Calculated properties

compound, space group, case, functional, remark, result, experiment
cubic WS2, "Fd-3m, no. 227", -, PBEsol, -, cell volume per atom 16.8 Å^3/atom, WS2 (R3m): volume = 17.74 Å³/atom (diffraction)
tetragonal Sr2TiNbO6, "P4/mmm, no. 123", -, MACE-MPA-0 (machine-learned potential), -, G_VRH 90.18 GPa; VRH Young's modulus 230.5 GPa; second-order elastic constant C11 331.1 GPa; second-order elastic constant C12 92.75 GPa; second-order elastic constant C13 97.53 GPa; second-order elastic constant C33 318.7 GPa, -
orthorhombic Mg2ZnHgSTe3, "Pmm2, no. 25", +0.5% biaxial strain parallel to (001), r²SCAN, -, longest Zn bond length in the first coordination shell 2.636 Å; strain along the (001) plane normal -0.706 %, -
trigonal PbNbAsO6, "P312, no. 149", -, MACE-MPA-0 (machine-learned potential), -, cell volume per atom 14.3 Å^3/atom, -
orthorhombic SrTiO3, "Imma, no. 74", -, PBE, -, CBM effective mass 0.61 m_e, "SrTiO3 (Pm-3m): electron mass = 1.3 m_e (density-of-states, degenerate n-type, Schottky barrier tunnelling)"
orthorhombic TlBiO3, "Pbcm, no. 57", -, r²SCAN, -, cell volume per atom 17.8 Å^3/atom, -
monoclinic InGa2AlAs4, "Pm, no. 6", under uniaxial strain of +1.6% in the [010] direction, PET-MAD-S 1.6 (machine-learned potential), -, cell volume per atom 24.3 Å^3/atom, -
rhombohedral CdSiN2, "R3m, no. 160", at 8 GPa, PBE, -, cell volume per atom 11.9 Å^3/atom, -
rhombohedral ScVAs2, "R-3m, no. 166", -, PBEsol, -, density of states within about 0.2 eV of the Fermi energy 0.969 states/eV per atom; Fermi-surface average of vF 2.060 10⁵ m/s; electron spin polarization in an energy window around EF 72.23 %; maximum local spin moment 1.552 μ_B, -
trigonal WReS4, "P-3m1, no. 164", -, r²SCAN, doubtful, density of states within about 0.4 eV of the Fermi energy 0.429 states/eV per atom, -
tetragonal Mg17Eu2Ru4, "I-42m, no. 121", -, PBE+U, -, magnetic moment 0.61 μB per atom, -
monoclinic Ti3Co2Al2, "C2/m, no. 12", -0.75% biaxial strain parallel to (001), PBEsol, -, cell volume per atom 13.7 Å^3/atom, -
trigonal TaSiC2, "P3m1, no. 156", +2.25% biaxial strain parallel to (0001), WC, -, density of states within about 0.2 eV of the Fermi energy 0.192 states/eV per atom, -
orthorhombic NbRhCoAg, "Pmmm, no. 47", "(001)-plane biaxial strain: +3%, cell clamped out of plane", PBEsol, -, density of states within about 0.2 eV of the Fermi energy 0.290 states/eV per atom; Fermi-surface average of vF 3.496 10⁵ m/s; energy difference ΔE with respect to the unstrained lattice 36.38 meV atom⁻¹; mean biaxial stress (tension positive) 13.19 GPa, -
trigonal Li2HfN2, "P-3m1, no. 164", -, MACE-MPA-0 (machine-learned potential), -, second-order elastic constant C44 115.5 GPa; Hill-averaged Poisson ratio 0.171; longitudinal wave velocity of the polycrystalline aggregate 6.607 km s⁻¹; isotropic aggregate VS 4.164 km s⁻¹; Debye characteristic temperature from elastic data 633.4 K, -
monoclinic InGa5P6, "Cm, no. 8", "[100], [001] shear strain component = +2.4%", HSE06@PBE, -, computed energy band gap 1.80 eV, -
tetragonal Hf3TiO8, "P-4m2, no. 115", at 12 GPa, PBE, -, computed minimum direct band gap 2.376 eV, -
Y2NiRuO6, P21/c, -, r²SCAN, -, magnetic moment 0.00 μB per atom, -
Ba2AlTaO6, P4/mmm, +2% biaxial strain in the (001) plane, PBEsol, -, strain along the (001) plane normal -1.640 %, -
orthorhombic MnFe2Pd4Ni5, "Pmm2, no. 25", +1% biaxial strain parallel to (001), PBEsol, -, magnetic moment 1.19 μB per atom, -
rhombohedral Na2NbNO6, "R32, no. 155", -, HSE06@PBE, -, computed minimum direct band gap 4.001 eV, -
monoclinic HfZrO4, "Pc, no. 7", -, r2SCANh, -, computed energy band gap 5.19 eV, -
CoCl2, -, "sheet, +0.75% uniaxial strain along a shortest lattice vector", SevenNet-0 (machine-learned potential), without LO-TO splitting, highest optical phonon frequency at Γ 226 1/cm, -
TiSSe, -, freestanding sheet, PBEsol, -, mean nearest-neighbour (NN) spacing 2.435 Å; thickness excluding van der Waals radii 3.154 Å; unit-cell edge length a 3.404 Å; b-axis length 5.914 Å; mean distance between the titanium site and the 6 closest atoms 2.468 Å, -